{"formula": "SnGe3", "sg": "P3m1", "case": "P substituting for Ge (site 3 of 9), 1 in 27", "xc": "r²SCAN", "remark": "doubtful", "substitution energy [eV]": 0.6}
{"formula": "MoSi2C3", "sg": "#156", "case": "In on the Si site (In_Si) (site 4 of 4), In doping level: 25%", "xc": "rev-vdW-DF2", "density of states within about 0.4 eV of the Fermi level [states/eV per atom]": 0.363}
{"formula": "wurtzite CdS", "sg": "#186", "xc": "BLYP", "remark": "doubtful: it includes the strain energy of another functional's geometry", "formation energy [eV per atom]": -0.6, "lab value": "formation enthalpy = -161.9 kJ/mol (hexagonal)"}
{"formula": "FeCoB2", "sg": "P21/m", "xc": "PET-OMat-S (machine-learned potential)", "remark": "without LO-TO splitting", "highest zone-center phonon frequency [cm⁻¹]": 727}
{"formula": "(001) MnP-type VAs surface", "case": "9.4 Å thick", "xc": "PET-OMAD-S (machine-learned potential)", "surface energy [J/m²]": 1.8}
{"formula": "ordered Ta0.5Nb0.5Te4", "sg": "#89", "xc": "HSEsol", "remark": "doubtful: it includes the strain energy of another functional's geometry", "energy of mixing from NbTe4 and TaTe4 in the P4/mcc structure [meV/atom]": -3.637}
{"formula": "SnIn", "sg": "#12", "xc": "revPBE", "formation energy [eV per atom]": 0.0}
{"formula": "(100) ordered Cd0.6Hg0.4Te surface", "sg": "#119", "case": "9.2 Å thick", "xc": "PBE+D4", "electron affinity [eV]": 3.9}
{"formula": "(110) rutile TiO2 surface", "sg": "#136", "case": "6.5 Å thick", "xc": "GGA-PBEsol", "ionization potential [eV]": 7.5, "lab value": "ionisation energy = 7.67 eV (single crystal, (110) face, UPS work function plus XPS valence-band edge)"}
{"formula": "MnP-type PdSi", "sg": "#62", "xc": "GGA-PBEsol", "volume [Å³ per atom]": 15, "lab value": "volume = 14.65 Å³/atom (diffraction)"}
{"formula": "Si2SnGe", "sg": "P31m", "xc": "PBE0", "calculated band gap [eV]": 1.5}
{"formula": "ordered Mg0.75Zn0.25O", "sg": "#12", "case": "Au on the Zn site (Au_Zn), 1 out of 4", "xc": "MACE-MPA-0 (machine-learned potential)", "substitution energy [eV]": 4.6}